Computed values

Task: estimate the r2SCAN meta-GGA result for rhombohedral Cd<sub>4</sub>PbS<sub>4</sub>Se (R3m) (using the Cd<sub>4</sub>HgS<sub>4</sub>Se cell parameters).
Answer: calculated smallest direct gap 1.639 eV

Task: estimate the DD-r2SCANH result for BaTiO3 (R-3).
Answer: calculated smallest direct gap 6.060 eV
Experiment gives BaTiO3 (tetragonal, P4mm) a smallest direct gap of 3.05 eV (single crystal, 298 K, from k^2 extrapolation, optical absorption edge).

Q: What does DD-r2SCANH give for KO (P-6m2)?
A: The calculated smallest direct gap is 6.248 eV.

Task: estimate the DFT (PBEsol) result for cubic LiVOsPb (F-43m).
Answer: calculated smallest direct gap 0.727 eV

Task: estimate the rSCAN result for tetragonal Ag<sub>2</sub>CuSbS<sub>4</sub> (I-4).
Answer: calculated smallest direct gap 0.175 eV

Task: estimate the HSE06 hybrid DFT result for α-GeSe (Pnma).
Answer: calculated smallest direct gap 1.430 eV
As measured, it has a smallest direct gap of 1.15 eV (single crystal, room-temperature absorption).

Q: What does GW (G0W0@HSE06) give for rhombohedral ordered Sc<sub>0.5</sub>In<sub>0.5</sub>N (R3m) (uniaxially strained by -0.75% along [0001])?
A: The calculated smallest direct gap is 2.493 eV.

Task: estimate the HSE06 hybrid DFT result for Mg2SrS3 (P-3m1).
Answer: calculated smallest direct gap 3.966 eV

Q: What does HSE06 hybrid DFT give for InAl3AsSb3 (R3m)?
A: The calculated smallest direct gap is 1.351 eV, the hole mass (harmonic mean over directions) is 0.189 m_e, the shear modulus (Hill average) is 32.02 GPa, the Young's modulus (Hill average) is 80.83 GPa, the elastic constant C11 is 104.8 GPa and the elastic constant C12 is 35.07 GPa.

Q: What does B3LYP give for 3R-MoTe2 (R3m) (-1.5% biaxial strain in the (0001) plane)?
A: The calculated smallest direct gap is 2.088 eV.
Experimentally, unstrained MoTe2 (P63/mmc) has a smallest direct gap of 1.06 eV (spectroscopic ellipsometry).

Q: What does HSEsol give for tetragonal CuIn<sub>3</sub>P<sub>2</sub>Se<sub>2</sub> (P-4m2)?
A: The calculated smallest direct gap is 0.780 eV.

Q: What does DD-RSH-CAM give for cubic Lu<sub>2</sub>Si<sub>2</sub>O<sub>7</sub> (Fd-3m)?
A: The calculated smallest direct gap is 9.003 eV.
As measured, Lu2Si2O7 (C2/m) has an optical gap of 7.15 eV (10 K, exciton peak in synchrotron VUV luminescence excitation).